Computed values

ZrSiO4 [I41/amd], +1.5% biaxial strain in the (001) plane, other dimensions held by HSE06@PBE -> calculated VBM–CBM gap 6.7 eV; vs experimental value: unstrained ZrSiO4 (I41/amd): band gap = 7.1 eV (estimate from synchrotron-excited luminescence spectra)
ordered Sn₀.₅Ge₀.₅O₂ [P3̄m1] by HSEsol -> calculated VBM–CBM gap 3.0 eV
TaNbC2 [P-6m2], +4.5% shear strain between [11-20] and [1-100] by WC -> calculated VBM–CBM gap 0.0 eV
CoCdPt₂O₄ [P2/m] by PBE+rVV10L -> calculated VBM–CBM gap 0.0 eV
BiNbO4 [Cmmm] by HSE03 -> calculated VBM–CBM gap 2.2 eV; vs experimental value: BiNbO4 (phase not stated): band gap = 2.6 eV
wurtzite magnesium monoxide, (112̄0) plane strained biaxially by +3% by DFT-LDA -> calculated VBM–CBM gap 3.3 eV; vs experimental value: unstrained MgO (Fm-3m): band gap = 7.7 eV (approximate)
Bi2InSbTe6, sheet by HSE03 -> calculated VBM–CBM gap 0.9 eV
ordered Ge₀.₂₅Si₀.₇₅O₂ [Imm2] by PW91 -> calculated VBM–CBM gap 3.4 eV
Pb₂OS [R3̄m] by WC -> calculated VBM–CBM gap 0.0 eV
Al₂YScO₆ [P3̄m1] by GW (G₀W₀@PBE) -> calculated VBM–CBM gap 5.6 eV
TiTaSi₂ [Cmmm], (001)-plane biaxial strain: -3%, cell clamped out of plane by DFT (PBEsol) -> calculated VBM–CBM gap 0.0 eV
ordered AlP₀.₅As₀.₅ [R3m] by HSE06 hybrid DFT -> calculated VBM–CBM gap 2.1 eV
Al2B3N3P2 [Cm], at 15 GPa by DFT-LDA -> calculated VBM–CBM gap 0.5 eV
cesium manganese triiodide [P6₃/mmc] by DFT-LDA -> calculated VBM–CBM gap 1.5 eV
ordered Mg₀.₅Zn₀.₅Se [P6₃mc], pressurized to 8 GPa by DFT-LDA -> calculated VBM–CBM gap 2.0 eV
Al₂Ga₄NAs₅ [P3m1] by DFT (PBEsol) -> calculated VBM–CBM gap 0.0 eV
rock-salt aluminium nitride, (111) plane strained biaxially by +0.8% by r2SCAN meta-GGA -> calculated VBM–CBM gap 5.3 eV; vs experimental value: unstrained AlN (2H, P63mc): band gap = 6.2 eV (direct)
W3AlC2 [P63/mmc], +1.12% shear strain between [11-20] and [0001] by DFT (PBEsol) -> calculated VBM–CBM gap 0.0 eV
Mo4Cr4CN7 [P3m1], +2.4% biaxial strain in the (0001) plane by DFT-LDA (remark: doubtful) -> calculated VBM–CBM gap 0.0 eV
Au [Fm-3m], +1.6% biaxial strain in the (001) plane by DFT (PBEsol) -> calculated VBM–CBM gap 0.0 eV; vs experimental value: unstrained Au (Fm-3m): band gap = 0 eV (a metal, no gap)
ZnSe [P63mc], on the lattice of ZnS by GW (G₀W₀@PBE) -> calculated VBM–CBM gap 3.2 eV; vs experimental value: unstrained ZnSe (wurtzite, P63mc): band gap = 2.8 eV (0 K, direct)
ordered In₀.₂Ga₀.₈P [R3m] by DFT-LDA -> calculated VBM–CBM gap 1.1 eV
Mg5Hg3 [P63/mcm], +1.5% shear strain between [1-100] and [11-20] by DFT (PBE) -> calculated VBM–CBM gap 0.0 eV; vs experimental value: unstrained Mg5Hg3 (hP16 (Mn5Si3 type), P63/mcm): band gap = 0 eV (a metal, no gap)
lithium zinc thiophosphate [I4̄], (001) plane strained biaxially by -1.5% by PBE0@PBE -> calculated VBM–CBM gap 4.6 eV; vs experimental value: unstrained LiZnPS4 (I-4): optical gap = 3.38 eV (at an unstated temperature)